First-principles data

Q: What does PET-MAD-S 1.6 (machine-learned potential) give for N4NbTi2V [C2/m, #12]?
A: The frequency of the lowest Γ-point optical mode (negative values denote imaginary frequencies) is -238.4 cm-1.

When O2Zr (Fm-3m) is measured, the volume is 10.99 Å³/atom (diffraction).
Q: What does PBE give for fluorite O2Zr?
A: The average volume per atom is 11 Å^3/atom.

Task: estimate the PBEsol+D3(BJ) result for cinnabar (HgS).
Answer: frequency of the lowest Γ-point optical mode (negative values denote imaginary frequencies) 49.40 cm-1

Q: What does PBEsol give for ordered Ge0.75Sn0.25 [P-4m2, #115] (-2% biaxial strain in the (100) plane)?
A: The mean density of states in a window of roughly ±0.2 eV centred on EF is 0.067 states/eV per atom.

Task: estimate the TPSS result for NiO3Sc [P4mm, #99] (at 3 GPa).
Answer: mean density of states in a window of roughly ±0.2 eV centred on EF 0.279 states/eV per atom

Task: estimate the PBE result for BiHf2KO6 [Amm2, #38] (+1.6% biaxial strain in the (001) plane).
Answer: average volume per atom 15 Å^3/atom

Task: estimate the r2SCAN+rVV10 result for BiLiO6Te [Imma, #74].
Answer: average electron effective mass 0.37 m_e

Q: What does r2SCAN give for Al3C5Zr3 [P6_3/mmc, #194] (at 6 GPa)?
A: The volume change is -2.723 %.

Task: estimate the PBE result for BaHf2O6Pb [Amm2, #38] (remark: doubtful: it includes the strain energy of another functional's geometry).
Answer: ΔHf -3.0 eV per atom

Q: What does PET-OMat-S (machine-learned potential) give for Mg2CdZn5S8 [R3m]?
A: The c44 is 21.96 GPa, the VRH Poisson's ratio is 0.314, the isotropic aggregate VP is 5.194 km s⁻¹, the aggregate shear-wave velocity VS is 2.706 km s⁻¹ and the Debye temperature from elastic wave velocities is 323.6 K.

Task: estimate the PBE+D3(BJ) result for t-Se (+1.2% biaxial strain in the (11-20) plane).
Answer: strain perpendicular to the (11-20) plane -1.162 %

Task: estimate the PBE+D3(BJ) result for ordered Ga2S1.5Se1.5 [P2/m, #10].
Answer: average volume per atom 20 Å^3/atom

Q: What does PBEsol give for C3Hf2NZr2 [R-3m, #166] (-1.2% biaxial strain in the (0001) plane)?
A: The average volume per atom is 12 Å^3/atom.

Q: What does AM05 give for ordered Cd0.5Mg0.5S0.75Te0.25 [Pmmm, #47] (at 2 GPa)?
A: The average volume per atom is 21 Å^3/atom.

Task: estimate the MACE-MPA-0+D3(BJ) (machine-learned potential) result for Hf2ZrSnS8 [I-42m].
Answer: frequency of the lowest Γ-point optical mode (negative values denote imaginary frequencies) 29.21 cm-1

Experiment gives O2W (P21/c) a volume of 11.09 Å³/atom (diffraction).
Q: What does optB88-vdW give for O2W [P6_3/mmc, #194]?
A: The average volume per atom is 11 Å^3/atom.

Q: What does SevenNet-l3i5 (machine-learned potential) give for CdHgSTe [P3m1] (-1.5% biaxial strain in the (0001) plane)?
A: The average volume per atom is 31 Å^3/atom.

Task: estimate the PET-OMAD-S (machine-learned potential) result for rock-salt SZr.
Answer: isotropic aggregate VP 5.752 km s⁻¹, aggregate shear-wave velocity VS 2.779 km s⁻¹ and Debye temperature from elastic wave velocities 360.1 K

Task: estimate the EAM (force field) result for L12 AuAg3 [Pm-3m].
Answer: average volume per atom 17 Å^3/atom

Task: estimate the PBE+D3(BJ) result for ordered Ge0.5Si0.5N [R3m, #160].
Answer: calculated direct band gap 2.180 eV

Task: estimate the PBE result for Dy2Co3Ga9 [Cmcm].
Answer: average volume per atom 16 Å^3/atom

Task: estimate the PBEsol result for ordered HfSnS3.5Te0.5 [Cm, #8].
Answer: ΔHf -0.9 eV per atom

Experimentally, unstrained BN (P63/mmc) has a volume of 9.04 Å³/atom (diffraction).
Q: What does rev-vdW-DF2 give for h-BN [P6_3/mmc, #194] (+0.5% biaxial strain in the (0001) plane)?
A: The average volume per atom is 9 Å^3/atom.

In the lab, LaO3V (Pm-3m) at ambient pressure shows a volume of 11.96 Å³/atom (diffraction).
Q: What does PBE give for LaO3V [Pm-3m, #221] (at 2 GPa)?
A: The average volume per atom is 12 Å^3/atom.